{"compound": "zinc-blende silicon carbide (110)", "system": "hydrogen-terminated film, 20.0 Å thick", "method": "HSE06@PBE", "conduction band minimum below the vacuum level [eV]": 3.2}
{"compound": "HAlO2", "space_group": "Cmc21", "system": "neutral O vacancy (4-fold site), under +0.8% of biaxial strain in the (010) plane, 32-atom cell", "method": "PBE+D3(BJ)", "average outward relaxation of the first-neighbor shell around the defect [Å]": -0.028, "max. displacement of host atoms [Å]": 0.043}
{"compound": "rock-salt tin monotelluride (001)", "system": "9.4 Å slab", "method": "DFT-PBEsol", "E_vac − E_VBM [eV]": 4.1}
{"compound": "ordered W0.25Mo0.75S2", "space_group": "P-6m2", "system": "substitutional bromine on the sulfur site (site 4 of 4), on 1 of 24 sublattice sites", "method": "DFT-r2SCAN", "remark": "doubtful: it includes the strain energy of another functional's geometry", "substitutional energy [eV]": 2.0}
{"compound": "Ga6In6As2PSb9", "space_group": "P1", "method": "DFT-HSE06", "remark": "doubtful: it includes the strain energy of another functional's geometry", "mixing enthalpy with respect to Cm In2Ga2AsSb3 and Cm In2Ga2PSb3 [meV per atom]": -0.066}
{"compound": "ordered MoTe1.5Se0.5", "system": "atomically thin sheet", "method": "rSCAN", "remark": "doubtful", "workfunction [eV]": 4.5}
{"compound": "gallium(III) phosphide", "method": "GFN1-xTB (tight binding)", "B0 [GPa]": 69, "expt.": "bulk modulus 88.7 GPa"}
{"compound": "β-Ge3N4", "space_group": "P63/m", "system": "(0001) surface, 4.6 Å film", "method": "DFT-PBE", "remark": "doubtful: it includes the strain energy of another functional's geometry", "E_surf [J/m²]": 2.0}
{"compound": "GaTe", "space_group": "I4/mcm", "method": "DFT-PBEsol", "volume [Å³ per atom]": 26, "expt.": "GaTe (C2/m): volume 29.94 Å³/atom (diffraction)"}
{"compound": "stishovite (silicon dioxide)", "system": "(110) facet, 5.9 Å slab", "method": "HSE06@PBE", "calculated band gap Eg [eV]": 6.2, "expt.": "bulk SiO2 (P42/mnm): optical gap 8.75 eV (single crystal, 290 K, optical absorption threshold)"}
{"compound": "titania(B)", "system": "(100) facet, 11.6 Å slab", "method": "Buckingham (force field)", "E_surf [J/m²]": 1.8, "expt.": "TiO2 (rutile, P42/mnm): mean surface energy 2.2 J/m² (anhydrous surface)"}
{"compound": "rutile chromium dioxide", "method": "revPBE", "remark": "doubtful: the average over energy may be far from the value at the Fermi level itself, and can even change the other way", "spin polarization near EF [%]": 99.55}